Computed values

Crystal & Space group & System & Theory & Remark & Result & experiment \\
\hline
rock-salt LaSe & Fm-3m & +0.5% biaxial strain in the (001) plane & GGA-PBEsol & - & density of states N(E) averaged over approximately E$_F$ ± 0.2 eV 0.606 states/eV per atom; average Fermi velocity 6.741 10⁵ m/s; free-carrier plasma energy averaged over all directions 5.454 eV; in-plane Drude plasma frequency 5.425 eV; free-carrier plasma energy in the c direction 5.512 eV; orientation-averaged ρλ product 11.76 10⁻¹⁶ Ω m² & - \\
rock-salt HfN & Fm-3m & +1% uniaxial strain along [001] & GGA-PBEsol & - & density of states N(E) averaged over approximately E$_F$ ± 0.2 eV 0.303 states/eV per atom; average Fermi velocity 10.88 10⁵ m/s; free-carrier plasma energy averaged over all directions 9.284 eV; in-plane Drude plasma frequency 9.323 eV; free-carrier plasma energy in the c direction 9.204 eV; orientation-averaged ρλ product 6.482 10⁻¹⁶ Ω m² & HfN (Fm-3m): plasma energy 8.09 eV (film, 295 K, Drude-Lorentz fit to published optical spectra), plasma energy 8.01 eV (film, 295 K, Drude-Lorentz fit to published optical spectra) \\
tetragonal ordered Hf$_{0.5}$Ti$_{0.25}$Zr$_{0.25}$N & I$\bar{4}$m2 & cell parameters taken from Hf$_2$TiNbN$_4$ & RPBE & - & density of states N(E) averaged over approximately E$_F$ ± 0.2 eV 0.357 states/eV per atom & - \\
MoRu2Al & Fm-3m & - & LDA & doubtful: the average over energy may be far from the value at the Fermi level itself, and can even change the other way & density of states N(E) averaged over approximately E$_F$ ± 0.2 eV 1.051 states/eV per atom & - \\
beta-brass (CuZn) & Pm-3m & -1% biaxial strain in the (111) plane & GGA-PBE & - & density of states N(E) averaged over approximately E$_F$ ± 0.2 eV 0.241 states/eV per atom; average Fermi velocity 12.97 10⁵ m/s & - \\
tetragonal In$_2$BPSb$_2$ & I$\bar{4}$m2 & - & GGA-PBE & doubtful & density of states N(E) averaged over approximately E$_F$ ± 0.2 eV 0.107 states/eV per atom & - \\
cubic AuCu$_2$ & Fd$\bar{3}$m & - & GGA-PBEsol & - & density of states N(E) averaged over approximately E$_F$ ± 0.2 eV 0.339 states/eV per atom & - \\
A15 V$_3$Ir & - & - & r²SCAN & - & density of states N(E) averaged over approximately E$_F$ ± 0.2 eV 0.509 states/eV per atom & - \\